{"formula": "FeSiB", "sg": "Cmcm", "xc": "DFT (r2SCAN)", "V/N [Å³ per atom]": 10}
{"formula": "AgMg3Se4", "sg": "#221", "xc": "r2SCAN+rVV10", "V/N [Å³ per atom]": 20}
{"formula": "TaMn2", "sg": "#194", "case": "non-spin-polarized", "xc": "DFT (r2SCAN)", "V/N [Å³ per atom]": 13, "observed": "TaMn2 (P63/mmc): volume = 13.26 Å³/atom (diffraction)"}
{"formula": "Ti5Mn4Ag", "sg": "#123", "xc": "DFT (r2SCAN)", "V/N [Å³ per atom]": 14}
{"formula": "Ge3TeSe2", "sg": "P3m1", "xc": "vdW-DF3-opt2", "V/N [Å³ per atom]": 24}
{"formula": "Ti3Se4", "sg": "C2/m", "xc": "r2SCAN+rVV10", "V/N [Å³ per atom]": 20}
{"formula": "U2Fe2Sn", "sg": "#127", "xc": "DFT (r2SCAN)", "V/N [Å³ per atom]": 19, "observed": "volume = 18.34 Å³/atom (diffraction)"}
{"formula": "Ge2Sb2Se5", "sg": "P-3m1", "xc": "HSE06+D3", "V/N [Å³ per atom]": 24}
{"formula": "ordered In0.5Al0.5Sb", "sg": "#122", "xc": "DFT (r2SCAN)", "V/N [Å³ per atom]": 32}
{"formula": "Pt11CuGe24", "sg": "#10", "xc": "DFT (r2SCAN)", "V/N [Å³ per atom]": 18}
{"formula": "Mn5As4", "sg": "Cmc21", "xc": "DFT (r2SCAN)", "V/N [Å³ per atom]": 17}
{"formula": "CaHgO2", "sg": "#166", "xc": "HSE06+D3", "V/N [Å³ per atom]": 17}